Formula & Space group & System & observed & Theory & Remark & Mean atomic volume [A^3/atom] \\
\hline
tetragonal HfNb$_{2}$CN$_{2}$ & I4mm, no. 107 & - & - & MACE-MPA-0 (machine-learned potential) & - & 11.4 \\
orthorhombic PdPtSi$_{2}$ & Pmn2$_{1}$, no. 31 & (001)-plane biaxial strain: +2% & - & PET-OMAD-S (machine-learned potential) & - & 15.0 \\
hexagonal ordered Ge$_{0.5}$Si$_{0.5}$C & P$\bar{6}$m2, no. 187 & (0001)-plane biaxial strain: +1.5% & - & DFT-LDA & - & 14.7 \\
trigonal In$_{2}$AlP$_{3}$ & P3m1, no. 156 & - & - & GGA-PBEsol & - & 23.7 \\
hexagonal AlP & P6$_{3}$/mmc, no. 194 & - & - & GFN1-xTB (tight binding) & doubtful: it relaxed to a cell whose proportions differ from the given one's by over 8% & 29.3 \\
wurtzite InSb & - & +1.6% uniaxial deformation along [1$\bar{1}$00] & unstrained InSb (F-43m): volume = 34.12 Å³/atom (diffraction) & BLYP & - & 39.5 \\
trigonal NbWAl$_{10}$ & P312, no. 149 & (0001)-plane biaxial strain: +2% & - & r2SCAN meta-GGA & - & 16.0 \\
R-Nb$_{2}$O$_{5}$ & C2/m, no. 12 & - & volume = 14.64 Å³/atom (diffraction) & MACE-MPA-0+D3(BJ) (machine-learned potential) & - & 14.2 \\